{"compound": "Bi4S3Te3", "system": "sheet, +2.4% biaxial strain in its plane", "method": "DFT-PBEsol", "EA [eV]": 5.33}
{"compound": "trigonal TiO2", "space_group": "P3221", "experiment": "TiO2 (anatase, I41/amd): smallest direct gap = 3.98 eV (experiment quoted from earlier work)", "method": "WC", "calculated direct gap E_g,dir [eV]": 3.496}
{"compound": "trigonal ordered CdS0.875Se0.125", "space_group": "P3m1", "system": "uniaxially strained by +4.5% along [1-100], zero transverse strain", "method": "DFT (LDA)", "mean nearest-neighbour distance [Å]": 2.534, "shortest S–neighbor distance in the first coordination shell [Å]": 2.523, "maximum first-shell bond length around sulfur [Å]": 2.554}
{"compound": "hexagonal PbSi4C7", "space_group": "P-6", "method": "SCAN", "calculated bandgap [eV]": 0.43}